DFT results

| Formula | Symmetry | System | Functional | Remark | Result | expt. |
|---|---|---|---|---|---|---|
| (100)-oriented orthorhombic titanium monosilicide surface | No. 65 | 10.8-Å-thick slab | DFT-LDA | doubtful | N(E) within ~0.2 eV of E_F 0.647 states/eV per atom | - |
| AuI | P42/ncm | - | PBE+D3(BJ) | - | cell length a 4.262 Å; lattice parameter c 13.93 Å; mass density 8.500 g cm⁻³; average nearest-neighbor distance 2.663 Å; average interlayer spacing 6.965 Å | a = 4.35, c = 13.73 Å (tetragonal, powder), density = 8.25 g/cm³ (tetragonal) |
| (100)-oriented tetragonal ZrSnTe surface | No. 129 | 8.2-Å-thick slab | DFT (PBE) | - | surface energy 0.83 J/m^2 | - |
| cubic ordered InSb0.75P0.25 | No. 215 | - | DFT-LDA | doubtful | ν (Hill average) 0.332; empirically estimated Vickers hardness 2.908 GPa; longitudinal wave speed c_L in a polycrystal 3.678 km s⁻¹; transverse wave speed c_T in a polycrystalline solid 1.845 km s⁻¹; θ_D from elastic constants 195.3 K | - |
| Ti4CS | F222 | - | SCAN | - | N(E) within ~0.4 eV of E_F 0.634 states/eV per atom | - |
| cubic HAlO2 | No. 205 | point defect P(O), 1-in-16 replacement | DFT (PBEsol) | - | total spin moment m_s of the cell 1 Bohr magnetons; highest spin magnetic moment among all atomic sites 0.158 Bohr magnetons | - |
| trigonal ordered Mg0.5Zn0.5O | No. 156 | point defect N(O) (next to 3 Mg and 1 Zn), 1-in-16 replacement | DFT-LDA | - | total spin moment m_s of the cell 1 Bohr magnetons; highest spin magnetic moment among all atomic sites 0.714 Bohr magnetons | - |
| tetragonal ordered Sn0.5Ge0.5Te | No. 123 | neutral point defect V(Sn), 32 atoms per supercell | DFT (PBEsol) | - | mean outward relaxation of the nearest neighbours around the defect -0.040 Å; largest atomic shift in the host crystal 0.070 Å | - |
| W | Im-3m | (111) surface, 6.4 Å film | DFT (PBE) | - | E_vac − E_F 3.62 eV | work function = 4.6 eV ((111) face, clean substrate before CO adsorption) |
| Ga2NP | P3m1 | (11-20) surface, 5.3 Å film | WC | doubtful: it includes the strain energy of another functional's geometry | surface energy 0.72 J/m^2 | - |
| Ga4Al2P5N | C2 | Pb substituting for Al, 1 in 6 | DFT (PBEsol) | - | substitutional energy 2.74 eV | - |
| Al2PAs | R3m | (11-20) surface, 4.0 Å film | DFT (PBE) | - | theoretical bandgap 2.11 eV | - |
| monoclinic BaSnO2 | No. 14 | - | SevenNet-l3i5+D3(BJ) (machine-learned potential) | - | average volume per atom 19.8 Å³/atom | - |
| rhombohedral Sb2SeTe2 | No. 160 | 2D sheet, 2 ML | HSE06@PBE | - | theoretical bandgap 0.60 eV | bulk Sb2SeTe2 (alloy, R-3m): band gap = 0.38 eV (4.2 K, infrared transmission) |
| alpha-stannous oxide | No. 129 | 2D sheet, 1L | PBE+D3(BJ) | - | cleavage energy 0.54 J/m^2 | - |
| wurtzite magnesium selenide | No. 186 | - | DFT (PBEsol) | - | ε_∞ (isotropic average) 4.725; static refractive index n(0) averaged over directions 2.174; optical birefringence (extraordinary minus ordinary) 0.031 | MgSe (halite type, Fm-3m): refractive index = 2.48 (at 589 nm); MgSe (rock-salt, Fm-3m): electronic permittivity = 5.95 |